Calculated properties

At the MACE-MPA-0 (machine-learned potential) level, ordered In0.5Al0.5N (P3m1) (+3% uniaxial strain along [0001]) shows an atomic volume of 13.4 Å3/atom.

According to PBE, GaInScN3 (P3m1) (-0.8% biaxial strain in the (10-10) plane) has an atomic volume of 11.4 Å3/atom.

At the SCAN level, CdPbS2 (R3m) (at 6 GPa) shows an atomic volume of 26.3 Å3/atom.

According to PET-OMat-S (machine-learned potential), Mo4Ta3Ti (Cmm2) (+1% biaxial strain in the (010) plane) has an atomic volume of 16.9 Å3/atom.

According to SevenNet-0 (machine-learned potential), PbSn2Si5 (Pm) (+3.6% biaxial strain in the (001) plane) has an atomic volume of 27.0 Å3/atom.

At the PET-MAD-S 1.6 (machine-learned potential) level, Ga2BP3 (Imm2) (at 5 GPa) shows an atomic volume of 16.2 Å3/atom.

At the PBEsol level, Ag3LiO2 (Ibam) (+1.5% biaxial strain in the (001) plane) shows an atomic volume of 13.9 Å3/atom. Experiment gives unstrained Ag3LiO2 (Ibam) a volume of 14.10 Å³/atom (diffraction).

At the r²SCAN level, AlGaNAs (Pmm2) shows an atomic volume of 16.0 Å3/atom.

At the r²SCAN level, wurtzite SiGe (P63mc) (-1.2% uniaxial strain along [0001]) shows an atomic volume of 21.1 Å3/atom.

According to PET-OMat-S (machine-learned potential), WNbSi2 (Pmmm) (at 3 GPa) has an atomic volume of 15.0 Å3/atom.

At the r²SCAN level, HfMoN2 (P-3m1) shows an atomic volume of 10.9 Å3/atom.

At the rev-vdW-DF2 level, Ta2Si4C3Ge3 (P3m1) shows an atomic volume of 15.2 Å3/atom.

At the SevenNet-0 (machine-learned potential) level, HfSiO4 (P-6m2) (+1% biaxial strain in the (10-10) plane) shows an atomic volume of 23.5 Å3/atom. When unstrained HfSiO4 (I41/amd) is measured, the volume is 10.73 Å³/atom (diffraction).

According to rev-vdW-DF2, Pb4SSe2Te (Pmm2) has an atomic volume of 30.2 Å3/atom.

According to PET-OMat-S (machine-learned potential), alpha-Sc has an atomic volume of 24.7 Å3/atom. Experiment gives it a volume of 24.97 Å³/atom (diffraction).

At the PET-OMAD-S (machine-learned potential) level, W3GeSi5 (Cm) (+2.4% biaxial strain in the (001) plane) shows an atomic volume of 14.1 Å3/atom.